First-principles data

Q: What does r2SCAN+rVV10 give for K2NiF4-type CdCs$_2$Cl$_4$ (No. 139)?
A: The mean atomic volume is 33.0 Å3/atom.
Experimentally, CdCs2Cl4 (I4/mmm) has a volume of 33.36 Å³/atom (diffraction).

Q: What does r²SCAN give for monoclinic ZnOs$_2$La$_2$ (No. 15)?
A: The mean atomic volume is 22.3 Å3/atom.

Q: What does r2SCAN+U give for rhombohedral CrCsF$_6$ (No. 148)?
A: The mean atomic volume is 16.8 Å3/atom.

Q: What does r²SCAN give for hexagonal ZrHf$_2$B$_6$ (No. 191)?
A: The mean atomic volume is 10.0 Å3/atom.

Q: What does r²SCAN give for VS (Cmcm)?
A: The mean atomic volume is 15.7 Å3/atom.
Experimentally, VS (P63/mmc) has a volume of 14.21 Å³/atom (diffraction).

Task: estimate the r²SCAN result for tetragonal Os$_2$NiHf (No. 123).
Answer: mean atomic volume 14.6 Å3/atom

Task: estimate the r2SCAN+U result for K2Mn3F12 (R-3m).
Answer: mean atomic volume 14.7 Å3/atom

Q: What does r2SCAN+rVV10 give for cubic Rb$_2$GeF$_6$?
A: The mean atomic volume is 16.4 Å3/atom.
In experiments on Rb2GeF6 (P63mc), the volume is 16.35 Å³/atom (diffraction).

Task: estimate the r²SCAN result for tetragonal Co$_3$MnN (No. 123).
Answer: mean atomic volume 10.7 Å3/atom

Q: What does r2SCAN+rVV10 give for CuGe2O5(OH) (Pmn21)?
A: The mean atomic volume is 8.6 Å3/atom.

Q: What does r2SCAN+U give for trigonal Fe$_2$SrSi$_2$O$_8$ (No. 147)?
A: The mean atomic volume is 14.6 Å3/atom.

Q: What does r²SCAN give for orthorhombic Al$_3$Fe$_3$YLu$_2$ (No. 74)?
A: The mean atomic volume is 17.7 Å3/atom.

Q: What does r2SCAN+rVV10 give for ErBr3 (P-31m)?
A: The mean atomic volume is 33.4 Å3/atom.

Q: What does r2SCAN+U give for orthorhombic MnFeO$_4$B (No. 62)?
A: The mean atomic volume is 10.2 Å3/atom.

Q: What does r²SCAN give for monoclinic Ta$_3$CuS$_6$ (No. 8)?
A: The mean atomic volume is 18.3 Å3/atom.

Q: What does r²SCAN give for KBiF6 (P-31c)?
A: The mean atomic volume is 19.1 Å3/atom.
Measurements on KBiF6 (P-4c2) find a volume of 17.33 Å³/atom (diffraction).

Task: estimate the r²SCAN result for Ta6Fe2Ni (I4/mcm).
Answer: mean atomic volume 15.5 Å3/atom

Task: estimate the r²SCAN result for orthorhombic Bi$_3$Pd$_6$Sb (No. 25).
Answer: mean atomic volume 19.9 Å3/atom

Q: What does GGA-PBE give for hexagonal Ru$_3$Sc$_3$BP$_2$ (No. 189)?
A: The mean atomic volume is 14.2 Å3/atom.

Task: estimate the HSEsol result for tetragonal CaKAs (No. 129).
Answer: mean atomic volume 32.6 Å3/atom

Q: What does GGA-PBE give for CuAlF6 (R32)?
A: The mean atomic volume is 11.9 Å3/atom.

Q: What does r2SCAN+rVV10 give for Th(PO4)I (Cmcm)?
A: The mean atomic volume is 17.3 Å3/atom.

Task: estimate the r²SCAN result for TlAlTe2 (I-4m2).
Answer: mean atomic volume 32.5 Å3/atom

Task: estimate the r2SCAN+rVV10 result for rhombohedral AlSc$_7$C$_6$ (No. 146).
Answer: mean atomic volume 13.1 Å3/atom